Computed values

Compound & Symmetry & Case & measured & Functional & Remark & Volume [A^3/atom] \\
\hline
AlB2-type TaB2 & P6/mmm & - & volume = 8.90 Å³/atom (diffraction) & HSEsol & - & 8.9 \\
MgO & Fm-3m & -2% uniaxial strain along [001] & unstrained MgO (Fm-3m): volume = 9.35 Å³/atom (300 K, diffraction) & optPBE-vdW & - & 9.5 \\
AuCl & I41/amd & -1.5% biaxial strain in the (001) plane & - & PBEsol & - & 24.2 \\
In5GaP5As & P3m1 & - & - & GFN1-xTB (tight binding) & - & 26.0 \\
MgZn$_2$S$_3$ & I$\bar{4}$m2 & - & - & r2SCAN & - & 20.5 \\
RbNaHgF$_6$ & P312 & - & - & LDA & - & 17.4 \\
Ba$_4$PC & P2/m & - & - & MACE-MPA-0 (machine-learned potential) & - & 45.3 \\
ordered MoSi$_{0.75}$Ge$_{0.25}$ & C2/m & - & - & PBEsol & doubtful: it relaxed to a cell whose proportions differ from the given one's by over 8% & 14.6 \\
Sc$_3$Co$_2$Ga & P4/mmm & uniaxially strained by -3.6% along [001] & - & r2SCAN & - & 16.5 \\
ordered Hg$_{0.25}$Zn$_{0.75}$S$_{0.25}$Te$_{0.75}$ & R3m & - & - & HISS & - & 27.6 \\
Ba$_2$ScLiO$_4$ & P4/mmm & - & - & MACE-MPA-0 (machine-learned potential) & - & 17.6 \\
HfSn$_2$S$_6$ & R$\bar{3}$ & P = 1 GPa & - & PET-OMAD-S+D3(BJ) (machine-learned potential) & - & 20.5 \\
Nb$_2$Ni$_4$Al$_3$Ge$_3$ & I4/mmm & P = 10 GPa & - & HISS & - & 12.5 \\
WNbC & P$\bar{3}$m1 & - & - & r2SCAN & - & 13.2 \\
Sn$_3$Ge$_4$C & P3m1 & uniaxially strained by -1% along [0001] & - & HSE03 & - & 23.9 \\
ordered AgAlS$_{0.5}$Te$_{1.5}$ & C2 & P = 1.5 GPa & - & PBEsol & - & 26.5 \\